Cu₃AuZn (No. 15) by HSE → cell volume per atom 13.6 Å³ per atom
Au₃BiO₆ (No. 65) by SevenNet-l3i5 (machine-learned potential) → cell volume per atom 14.5 Å³ per atom
Ag₈Al₃Ga₃ (No. 6), ordering with Pm symmetry, 67% of pairs unlike by PET-OMat-S (machine-learned potential) → cell volume per atom 17.4 Å³ per atom
CrPd₁₂ (No. 204) by GGA-PBEsol (remark: not the ground state) → cell volume per atom 14.8 Å³ per atom
V2Ni3 (I4/mmm) by r²SCAN → cell volume per atom 11.4 Å³ per atom
CoAu₃In₄ (No. 164) by HSE → cell volume per atom 21.0 Å³ per atom
Sn₈GePb₇ (No. 81), (110)-plane biaxial strain: -1.6% by r²SCAN → cell volume per atom 36.7 Å³ per atom
Mg₂ScNi₉ (No. 166), (0001)-plane biaxial strain: +2% by GGA-PBEsol → cell volume per atom 12.8 Å³ per atom
Ti₂Ru₃IrCo₂ (No. 25) by SevenNet-0 (machine-learned potential) (remark: doubtful: it relaxed to a cell whose proportions differ from the given one's by over 8%) → cell volume per atom 13.5 Å³ per atom
CoIn₈ (No. 189), (0001)-plane biaxial strain: +0.75% by PET-OMat-S (machine-learned potential) → cell volume per atom 24.7 Å³ per atom
Mg₃MoN₃ (No. 63) by r²SCAN → cell volume per atom 11.5 Å³ per atom
zinc-blende SnC (F-43m) by PET-MAD-S 1.6+D3(BJ) (machine-learned potential) → cell volume per atom 15.9 Å³ per atom
CoPt₂Ni₉ (No. 123) by GGA-PBEsol → cell volume per atom 11.2 Å³ per atom
Zr4AgC2Bi (P-6m2) by r²SCAN → cell volume per atom 18.1 Å³ per atom
TiPd4Ge3 (I4/mmm) by GGA-PBEsol → cell volume per atom 15.1 Å³ per atom
C₁₄H₂₄Si₂ (No. 12) by r²SCAN+rVV10 → cell volume per atom 9.5 Å³ per atom; vs measured: volume 10.27 Å³/atom (173 K, diffraction)
CuInTe₂ (No. 31) by mBEEF (remark: doubtful: the cell isn't fully relaxed) → cell volume per atom 30.3 Å³ per atom; vs measured: CuInTe2 (I-42d): volume 29.33 Å³/atom (diffraction)
RbSrSb (No. 194) by GGA-PBEsol → cell volume per atom 35.7 Å³ per atom
ZrTiSe₂S₂ (No. 10), (100)-plane biaxial strain: -0.75% by HSE06+D3 → cell volume per atom 22.5 Å³ per atom
La2NiO4 (I4/mmm), +1% biaxial strain in the (001) plane by MACE-MPA-0 (machine-learned potential) → cell volume per atom 13.7 Å³ per atom; vs measured: unstrained La2NiO4 (I4/mmm): volume 13.52 Å³/atom (diffraction)
Y₂FeNiGe₄ (No. 38) by GGA-PBEsol → cell volume per atom 17.3 Å³ per atom
MgSnCSe (No. 38) by GGA-PBEsol → cell volume per atom 20.9 Å³ per atom
Cs₂NaCrI₆ (No. 164) by PET-OMat-S (machine-learned potential) → cell volume per atom 46.6 Å³ per atom
PdNi₅Te₆Se₂ (No. 160), under 1 GPa pressure by r²SCAN → cell volume per atom 20.9 Å³ per atom